{"compound": "monoclinic Tl2MgHfSe4", "space_group": "C2/c", "method": "r²SCAN+rVV10", "mh* along the heaviest direction [m₀]": 0.59, "energy separation between the highest and second-highest valence bands at the VBM k-point [eV]": 1.02, "smallest splitting between the lowest and next conduction bands near the conduction band minimum [eV]": 0.00, "minimum splitting between the top two valence bands near the VBM [eV]": 0.93, "splitting between the spin-up and spin-down conduction band minima [eV]": 0.00, "splitting between the spin-up and spin-down valence band maxima [eV]": 0.00}
{"compound": "cubic LiIn3Br6", "space_group": "Fm-3m", "method": "HSE06", "theoretical band gap [eV]": 2.75}
{"compound": "trigonal LiSrCu2P2", "space_group": "P-3m1", "method": "isotropic Eliashberg theory in PBEsol", "Tc (isotropic Migdal–Eliashberg) [K]": 0.0}
{"compound": "tetragonal ThOTe", "space_group": "P4/nmm", "measured": "optical gap 1.45 eV (at an unstated temperature, by optical absorption, on a single crystal)", "method": "HSE06", "theoretical band gap [eV]": 0.81}
{"compound": "orthorhombic InSnSeCl", "space_group": "Pmn21", "system": "start: r²SCAN", "method": "GW (G0W0@r²SCAN)", "theoretical band gap [eV]": 1.48}
{"compound": "tetragonal Zn2SeCl2", "space_group": "I-4m2", "method": "r²SCAN+D4", "magnetization M [Bohr magnetons per atom]": 0.00}
{"compound": "orthorhombic Ag2CdGeS4", "space_group": "Pna21", "method": "r²SCAN+rVV10", "magnetization M [Bohr magnetons per atom]": 0.00}
{"compound": "cubic ZrMoTc2", "space_group": "Fm-3m", "method": "GGA-PBEsol", "magnetization M [Bohr magnetons per atom]": 0.00}
{"compound": "rhombohedral SrSn2As2", "space_group": "R-3m", "method": "r²SCAN", "ρ [g/cm3]": 5.63, "E_compound − E_competing phases [meV per atom]": -20, "atomisation energy per atom [eV/atom]": 3.44, "N(EF) [per eV per atom]": 0.01}
{"compound": "rhombohedral InAsF6", "space_group": "R-3", "method": "r²SCAN+rVV10", "pressure coefficient of the mean refractive index [10⁻³ per GPa]": 27.31, "largest stress-optical coefficient [per TPa]": 16.1, "maximum M2 (longitudinal acoustic mode) [10⁻¹⁵ s³/kg]": 31.62, "max. Brillouin FOM (n⁷p²/ρv) [10⁻⁹ m² s/kg]": 321}
{"compound": "LiCoAl2", "space_group": "Fm-3m", "method": "r²SCAN", "magnetization M [Bohr magnetons per atom]": 0.00}
{"compound": "PbZnGeO4", "space_group": "Cc", "method": "HSE06", "theoretical band gap [eV]": 4.80}
{"compound": "tetragonal LiPbBi2", "space_group": "P4/mmm", "method": "r²SCAN", "ρ [g/cm3]": 9.13, "E_compound − E_competing phases [meV per atom]": 88, "atomisation energy per atom [eV/atom]": 2.37, "N(EF) [per eV per atom]": 0.41}
{"compound": "trigonal In3Hf2NCl2", "space_group": "P-3m1", "method": "r²SCAN+rVV10", "volume [A^3/atom]": 21.8}
{"compound": "rhombohedral TlPaO4", "space_group": "R-3m", "method": "DD-r²SCANH with spin-orbit coupling", "theoretical band gap [eV]": 3.08}
{"compound": "hexagonal TaNb2GaC2", "space_group": "P63/mmc", "method": "r²SCAN", "volume [A^3/atom]": 13.3}
{"compound": "InSn2IBr4", "space_group": "I4/mcm", "method": "r²SCAN+rVV10", "electron effective mass [m₀]": 0.28}
{"compound": "CaP", "space_group": "Fm-3m", "method": "GGA-PBE", "heat of formation [eV/atom]": -0.70}
{"compound": "rhombohedral Li2ZrTeO6", "space_group": "R3", "method": "r²SCAN, static, by perturbation theory", "static powder SHG coefficient [pm/V]": 1.68, "zero-frequency NLO coefficient d for co-polarized fields, maximized over direction [pm/V]": 2.98}
{"compound": "orthorhombic PbHf2O5", "space_group": "Amm2", "method": "r²SCAN", "ρ [g/cm3]": 9.47, "E_compound − E_competing phases [meV per atom]": 70, "atomisation energy per atom [eV/atom]": 6.81}
{"compound": "Nb4NiB", "space_group": "P4/mcc", "method": "r²SCAN+rVV10", "heat of formation [eV/atom]": -0.33}
{"compound": "rhombohedral double perovskite Ba2BiTaO6", "method": "HSE06", "volume [A^3/atom]": 15.7}
{"compound": "La2O2(SO4)", "space_group": "C2/c", "method": "r²SCAN", "heat of formation [eV/atom]": -2.96}
{"compound": "matlockite-type BaBrF", "method": "r²SCAN", "static εr": 8.6}
{"compound": "orthorhombic LiMg2Hg2Al", "space_group": "Pmma", "method": "r²SCAN", "volume [A^3/atom]": 19.1}
{"compound": "cristobalite-type PON", "space_group": "I212121", "method": "a calculation of effective masses (r²SCAN on HSE06's structure, without spin-orbit coupling)", "average effective mass of holes [m₀]": 2.34, "electron DOS mass [m₀]": 0.87, "electron effective mass in the lightest direction [m₀]": 0.69, "maximum directional electron effective mass [m₀]": 0.88, "splitting between the lowest and next conduction bands at the conduction band minimum [eV]": 0.18, "r²SCAN hole DOS mass mdh [m₀]": 2.34}
{"compound": "cubic Ca2OsH6", "space_group": "Fm-3m", "method": "r²SCAN", "ρ [g/cm3]": 4.89, "E_compound − E_competing phases [meV per atom]": -257, "atomisation energy per atom [eV/atom]": 3.63}
{"compound": "orthorhombic UZrO5", "space_group": "Cmcm", "method": "r²SCAN+rVV10", "ρ [g/cm3]": 6.93, "E_compound − E_competing phases [meV per atom]": 120, "atomisation energy per atom [eV/atom]": 7.11}
{"compound": "orthorhombic Ca5MgP4", "space_group": "Pnma", "method": "r²SCAN+rVV10", "lowest zone-centre optical mode frequency [1/cm]": 36, "frequency of the highest optical mode at the Γ point (LO–TO splitting included) [1/cm]": 396}
{"compound": "rhombohedral NaY(CN2)2", "space_group": "R-3m", "method": "r²SCAN", "ρ [g/cm3]": 2.79, "E_compound − E_competing phases [meV per atom]": 83, "atomisation energy per atom [eV/atom]": 5.73}
{"compound": "orthorhombic CsCuZrSe3", "space_group": "Cmcm", "system": "gap: own, wavelength: 589, thickness: 500", "method": "r²SCAN+rVV10 with independent particles and r²SCAN+rVV10's gap, where absorption reaches 1 per μm", "optical absorption edge taken at α = 1 μm⁻¹ [eV]": 0.57}
{"compound": "K2CaH2I2", "space_group": "I4/mmm", "method": "optB86b-vdW", "ρ [g/cm3]": 3.15, "E_compound − E_competing phases [meV per atom]": 125}